Simulation summary

Kr in #194 by r2SCAN+D4 -> E − E_fcc 0.01 meV/atom
RbInBiH in P3m1, on the lattice of CsInBiH by r2SCANh (remark: doubtful) -> computed lowest direct bandgap 0.519 eV
IrV7 in #139 by optB86b-vdW -> N(E) within ~0.2 eV of E_F 0.887 states/eV per atom
β-Li3PO4 in #31 by GGA-PBEsol -> longest P bond length in the first coordination shell 1.556 Å
antifluorite K2ReCl6 in Fm-3m by HSE (remark: not the ground state) -> maximum local spin moment 2.613 μB; vs measured: ordered moment 2.6 μB (for Re, 4.2 K)
C6N4 in #221 by HSE06+D3 -> average volume per atom 6.4 Å^3/atom
Cd2Cu2Ba2Te5 in #1 by HSE -> computed lowest direct bandgap 1.744 eV, direction-averaged hole mass m_h (harmonic mean) 0.374 mₑ
ZrSrO3 in #62, -1.2% strain applied along the [100] axis by rigid-ion Morse (force field) -> E_strain 1.251 meV/atom, uniaxial stress (tension positive) -2.370 GPa
C9H8BrNO2 in P-1, at 4 GPa by MS0 -> computed lowest direct bandgap 1.891 eV
AgInTeS in I212121, +2% uniaxial strain along [100] by HSE06@PBE -> computed lowest direct bandgap 1.080 eV
Mo2WIr3AlGe2 in Pm by SevenNet-0 (machine-learned potential) -> average volume per atom 15.5 Å^3/atom
Ni8LaCaSr2 in #160, under 8 GPa by GGA-PBEsol -> average volume per atom 14.6 Å^3/atom
Ta2TiSi2 in #127 by r2SCAN-L -> formation enthalpy -0.63 eV atom⁻¹
cubic double perovskite TaBiBa2O6 by GGA-PBEsol -> direction-averaged hole mass m_h (harmonic mean) 0.354 mₑ
GeF4 in #217 by HSE06+D3 -> crystal density 3.006 g cm⁻³; vs measured: density 3.148 g/cm³ (solid)
Hf4SnS9Se in P3m1 by TASK -> computed E_gap 1.28 eV
AlAgSiS4 in #5 by PET-OMAD-S (machine-learned potential) -> lowest zone-centre optic mode frequency (negative when imaginary) 40.36 cm⁻¹
VCrPt6 in P4/mmm by GGA-PBEsol -> formation enthalpy -0.36 eV atom⁻¹
ZnNi7 in #225 by TM -> N(E) within ~0.2 eV of E_F 1.095 states/eV per atom, spin polarization around the Fermi energy -65.76 %, maximum local spin moment 0.551 μB
NiPdK2H6 in #164 by r²SCAN -> average volume per atom 13.6 Å^3/atom
Zr3GeO8 in #121 by MACE-MPA-0+D3(BJ) (machine-learned potential) -> average volume per atom 11.2 Å^3/atom; vs measured: volume 10.91 Å³/atom (diffraction)
Zn2SnCdTe4 in #82, biaxially strained by -0.75% in the (001) plane by LMBJ -> computed E_gap 1.02 eV
Zn3HgS2Se2 in #160 by MACE-MPA-0 (machine-learned potential) -> formation enthalpy -0.59 eV atom⁻¹
CdLaCsSe3 in #63 by r²SCAN -> direction-averaged hole mass m_h (harmonic mean) 0.723 mₑ